Simulation summary

crystal & space group & case & functional & remark & result & experimental value \\
\hline
B7P2As3Sb2 & R3m & silicon on the boron site (next to 1 As and 3 P), on 1 of 28 sublattice sites & MACE-MPA-0 (machine-learned potential) & - & substitution energy 0.5 eV & - \\
Sc2Mn2FeCo3C2 & Fmmm & - & PBEsol & - & density 6.912 g/cm³; mean distance to the nearest neighbour 2.055 Å; lattice constant a 7.586 Å; lattice constant b 7.590 Å; lattice constant c 7.617 Å; mean distance from Co to its 2 nearest neighbours 1.898 Å & - \\
Ba3Ni2RuIr3As6 & F222 & - & PET-OMat-S (machine-learned potential) & - & transverse speed of sound in a polycrystal 1.845 km/s; elastic Debye temperature 221.2 K & - \\
MgRuGa & I4mm & (110) surface, 13.5 Å slab & HSE06 & - & theoretical band gap 0.0 eV & - \\
4H-SiC & - & sulfur on the carbon site (site 1 of 2), on 1 of 16 sublattice sites & GW (G0W0@r2SCAN) & - & theoretical widest gap near the Fermi level 1.009 eV; theoretical gap between filled and empty levels 1.009 eV & undoped SiC (4H, P63mc): band gap 3.26 eV (300 K) \\
Bi2STeCl2 & P3m1 & - & r2SCAN+D3(BJ) & - & lattice constant a 4.144 Å; lattice constant c 12.32 Å & - \\
Pd3S2 & R32 & (10-11) surface, 4.4 Å slab & r2SCAN+SOC & - & density of states within about 0.2 eV of the Fermi level 0.463 states/eV per atom & - \\
VPd2Cu & Cmmm & - & BEEF-vdW & - & volume 14 Å³/atom & - \\
BP & Fmm2 & - & r2SCAN+rVV10 & - & volume 17 Å³/atom & BP (F-43m): volume 11.68 Å³/atom (diffraction) \\
Sc6As3SeS2 & C2/m & - & MGGAC & - & density of states within about 0.4 eV of the Fermi level 0.376 states/eV per atom & - \\
Ti2NiAs & P2_1/m & (001) surface, 13.1 Å slab & PBEsol & - & density of states within about 0.2 eV of the Fermi level 1.073 states/eV per atom & - \\
InGa5N5Sb & P3m1 & arsenic on the nitrogen site (site 3 of 5), on 1 of 15 sublattice sites & r2SCAN+SOC & - & density of states within about 0.4 eV of the Fermi level 0.117 states/eV per atom & - \\
ordered CdSe0.5S0.5 & P-4m2 & - & PBEsol & - & density 5.268 g/cm³; mean distance to the nearest neighbour 2.561 Å; mean distance from S to its 4 nearest neighbours 2.540 Å; mean distance from Se to its 4 nearest neighbours 2.623 Å & - \\
FeCo2Ni & R3m & - & r2SCAN & - & magnetic moment 1.8 μB/atom & - \\
Pd2Ni6N & Fm-3m & - & PBEsol & - & volume 11 Å³/atom & - \\
ordered Mg0.5Zn0.5S0.875Se0.125 & Pm & - & HSE06 & - & lattice constant a 6.839 Å; lattice constant b 3.944 Å; lattice constant c 12.88 Å & - \\
Ti3Ir & Fm-3m & (110) surface, 11.0 Å film & rMS-RPBEl & - & work function 4.1 eV & - \\
ScTaCo2Bi2 & Pmn2_1 & (010) surface, 8.6 Å slab & r2SCAN & - & ionization potential 4.2 eV & - \\
YRuZn4 & F-43m & neutral Y-on-Zn antisite, 24-atom cell & HSE06 & - & density of states within about 0.4 eV of the Fermi level 0.264 states/eV per atom & - \\
Mg3PtPd & Cmcm & (001) surface, 9.1 Å film & r2SCAN+SOC & - & density of states within about 0.2 eV of the Fermi level 0.370 states/eV per atom & - \\
EuAu2Ge2 & I4/mmm & - & PBEsol & doubtful & density of states within about 0.2 eV of the Fermi level 1.129 states/eV per atom & - \\
Sc3ZrO & Pm-3m & - & PBEsol & - & density of states within about 0.4 eV of the Fermi level 1.222 states/eV per atom & - \\
HfNb3C4 & Cmmm & tantalum on the niobium site (site 1 of 2), on 1 of 12 sublattice sites & HSE06 & - & density of states within about 0.4 eV of the Fermi level 0.269 states/eV per atom & - \\
Y2Sc2GeBiTe2 & P2/m & - & HSE06 & - & volume 27 Å³/atom & - \\